Calculated properties

compound, space group, case, lab value, functional, remark, result
Sc3CdGa2, "P4/mmm, tetragonal", -, -, r2SCAN+D3(BJ), -, DOS within ~0.2 eV of E_F 0.543 states/eV per atom
ZrNbSb, "I4/mmm, tetragonal", +2% biaxial strain in the (100) plane, -, DFT (r2SCAN), -, length of lattice vector c 15.29 angstrom; crystallographic density D_x 7.906 g/cm³; mean nearest-neighbour distance 2.914 angstrom; minimum distance from Sb to its nearest neighbors 2.905 angstrom; longest center-to-vertex distance in the Sb coordination polyhedron 2.976 angstrom; strain perpendicular to the (100) plane -2.904 %
cotunnite-type CaCl2, Pnma, -, CaCl2 (Pnnm): volume 28.09 Å³/atom (diffraction), WC, -, mean atomic volume 22.0 A^3/atom
TaAsP, P4/nmm, -, -, DFT-PBEsol, without LO-TO splitting, top zone-centre optical mode 355 cm-1
ZnSc2SnN4, "I-4, tetragonal", -, -, DFT-PBEsol, without LO-TO splitting, top zone-centre optical mode 625 cm-1
ordered Sr0.5Ca0.5Cl2, "P4/nmm, tetragonal", 2 + 2 superlattice, -, PET-MAD-S 1.6 (machine-learned potential), -, arithmetic mean of the Voigt and Reuss shear moduli 13.15 GPa; Hill-averaged Young's modulus 35.73 GPa; polycrystalline Poisson's ratio ν (Hill average) 0.359; aggregate compressional wave velocity V_P 4.624 km/s; polycrystalline shear wave velocity 2.171 km/s; Θ_D (elastic) 243.3 K
ordered Hg0.75Zn0.25Se, "Amm2, orthorhombic", at 2 GPa, -, HISS, -, computed E_g^dir 0.736 eV
HfZr3GeSi, "C2, monoclinic", -, -, SG4, -, mean atomic volume 19.0 A^3/atom
Bi2Se2IBr, "Pm, monoclinic", -, -, r2SCAN+D3(BJ), -, orientationally averaged effective hole mass (harmonic average) 2.551 m0
Ga2AlAsSeS2, Cm, -, -, DFT-PBEsol, -, polycrystalline shear wave velocity 2.503 km/s; Θ_D (elastic) 292.8 K
VMoF6, R-3, "+2.25% uniaxial strain along [11-20], other dimensions held", -, hybrid DFT (HSE06), -, computed electronic band gap 2.46 eV
Mg2CdZn2Se5, "I-4m2, tetragonal", -, -, HISS, without LO-TO splitting, top zone-centre optical mode 347 cm-1
GaGe3C3N, "Pm, monoclinic", on the lattice of GaSi3C3N, -, DFT (r2SCAN), without LO-TO splitting, top zone-centre optical mode 903 cm-1
NaLiIn2O4, "I-4, tetragonal", -, -, DFT-PBEsol, -, orientationally averaged effective hole mass (harmonic average) 1.045 m0; arithmetic mean of the Voigt and Reuss shear moduli 21.23 GPa; Hill-averaged Young's modulus 57.61 GPa; maximum phonon frequency at Γ (simulation cell) 595.2 cm-1; polycrystalline Poisson's ratio ν (Hill average) 0.356; aggregate compressional wave velocity V_P 4.509 km/s
akimotoite (MgSiO3), -, -, volume 8.75 Å³/atom (diffraction), hybrid DFT (HSE06), -, mean atomic volume 8.7 A^3/atom
Ti2NiPd, P4mm, -, -, EAM (force field), doubtful: it relaxed to a cell whose proportions differ from the given one's by over 8%, frequency of the lowest Γ-point optical mode (negative values denote imaginary frequencies) 145.3 cm-1
BaMgZnGa2, I-4m2, "+2% uniaxial strain along [110], other dimensions held", -, hybrid DFT (HSE06), -, frequency of the lowest Γ-point optical mode (negative values denote imaginary frequencies) 81.87 cm-1
Cu2AlGaTe4, "I-4, tetragonal", -, -, r2SCAN+D3(BJ), -, mean atomic volume 26.9 A^3/atom
pyroxene-type BiGaO3, -, +1.5% biaxial strain in the (010) plane, -, B1WC, -, computed electronic band gap 3.01 eV
ZnN6, "P21/c, monoclinic", +1% biaxial strain in the (001) plane, -, r2SCAN+D3(BJ), without LO-TO splitting, top zone-centre optical mode 2277 cm-1
SnAs2Se2Te2, "R3m, rhombohedral", -, -, r2SCAN+rVV10, -, mean atomic volume 26.5 A^3/atom
HfTiSe2Te2, P2/m, +1% uniaxial strain along [010], -, rVV10, -, DOS within ~0.2 eV of E_F 0.314 states/eV per atom; strain-induced change in total energy 0.436 meV atom⁻¹; tension-positive uniaxial stress 0.516 GPa
Na2HgSe2, "I4/mmm, tetragonal", -0.8% biaxial strain in the (001) plane, -, DFT (r2SCAN), -, mean atomic volume 29.0 A^3/atom
B2 TiCu, -, on the lattice of TiRu, -, hybrid DFT (HSE06), -, net magnetic moment μ 0.60 μB per atom